Computed values

Calculations on 3C-carborundum [F4̄3m] with PET-OMAD-S (machine-learned potential) yield a V/N of 10 Å3/atom. In the lab, SiC (F-43m) shows a volume of 10.35 Å³/atom (diffraction).
With rev-vdW-DF2, we obtain for 2H graphite (carbon) (under biaxial strain of +2.4% in the (0001) plane) a V/N of 9 Å3/atom. Measurements on unstrained C (P63/mmc) find a volume of 8.82 Å³/atom (diffraction).
Calculations on Al₂AsSb [P4̄m2] (P = 4 GPa) with DFT-PBEsol yield a V/N of 25 Å3/atom.
With DFT-PBEsol, we obtain for zinc-blende beryllium sulphide [F4̄3m] (+2.4% uniaxial strain parallel to [111]) a V/N of 14 Å3/atom.
With DFT (LDA), we obtain for calcium carbodiimide [R3̄m] a V/N of 14 Å3/atom. In the lab, it shows a volume of 14.54 Å³/atom (diffraction).
Calculations on beryllium zinc sulfide (BeZnS₂) [P3m1] (+1% uniaxial strain parallel to [0001]) with rSCAN yield a V/N of 17 Å3/atom.
With PET-OMAD-S (machine-learned potential), we obtain for antifluorite dilithium telluride a V/N of 22 Å3/atom. Measurements on it find a volume of 22.93 Å³/atom (diffraction).
Calculations on lithium fluoride [Fm3̄m] with PET-OMAD-S (machine-learned potential) yield a V/N of 8 Å3/atom. In the lab, it shows a volume of 8.17 Å³/atom (diffraction).
With rigid-ion Morse (force field), we obtain for magnesium aluminum oxide spinel (P = 1.5 GPa) a V/N of 9 Å3/atom. When MgAl2O4 (Fd-3m) at ambient pressure is measured, the volume is 9.42 Å³/atom (diffraction).
With WC, we obtain for Mg2Si [Fm-3m] (-1.6% uniaxial strain along [111]) a V/N of 21 Å3/atom. In experiments on unstrained Mg2Si (Fm-3m), the volume is 21.34 Å³/atom (diffraction).
Calculations on zinc-blende aluminium arsenide with DFT-PBE yield a V/N of 24 Å3/atom. Experimentally, it has a volume of 22.67 Å³/atom (diffraction).
With DFT-PBEsol, we obtain for zinc-blende cadmium(II) telluride (P = 4 GPa) a V/N of 31 Å3/atom. In experiments on CdTe (F-43m) at ambient pressure, the volume is 34.01 Å³/atom (diffraction).
Calculations on Cu [Fm-3m] (at 12 GPa) with GFN1-xTB (tight binding) yield a V/N of 12 Å3/atom. Experiment gives Cu (Fm-3m) at ambient pressure a volume of 11.81 Å³/atom (diffraction).
With DFT-PBE, we obtain for half-Heusler HfNiSn [F-43m] a V/N of 19 Å3/atom. Experiment gives it a volume of 18.77 Å³/atom (diffraction).
Calculations on wurtzite magnesium telluride with PBE+D3 yield a V/N of 34 Å3/atom. As measured, it has a volume of 33.00 Å³/atom (diffraction).
With PBE+U, we obtain for B1 zinc(II) oxide a V/N of 10 Å3/atom. In experiments on ZnO (P63mc), the volume is 11.80 Å³/atom (diffraction).
With PET-OMAD-S+D3(BJ) (machine-learned potential), we obtain for magnesium zinc oxide (MgZnO₂) [P6₃mc] a V/N of 12 Å3/atom.
With DFT (r2SCAN), we obtain for NaO₃Br [R3m] a V/N of 16 Å3/atom. When NaO3Br (P213) is measured, the volume is 15.09 Å³/atom (diffraction).
With PET-OMAD-S (machine-learned potential), we obtain for Li₈S₃O [Pm3̄m] a V/N of 13 Å3/atom.
With DFT (r2SCAN), we obtain for the Rh-Pt-Ni-Al compound RhPtNiAl₃ [P4mm] a V/N of 13 Å3/atom.
With MACE-MPA-0 (machine-learned potential), we obtain for 2H-elemental silicon (+0.5% uniaxial strain parallel to [112̄0]) a V/N of 21 Å3/atom. Experiment gives unstrained Si (Fd-3m) a volume of 20.02 Å³/atom (diffraction).
With DFT-PBEsol, we obtain for delta-Ni₂Al₃ (P = 2 GPa) a V/N of 13 Å3/atom.
With DFT-PBE, we obtain for scandium aluminum nitride (ScAl₂N₃) [I4̄m2] a V/N of 12 Å3/atom.
Calculations on AlWCN [P3m1] with PET-MAD-S 1.6 (machine-learned potential) yield a V/N of 12 Å3/atom.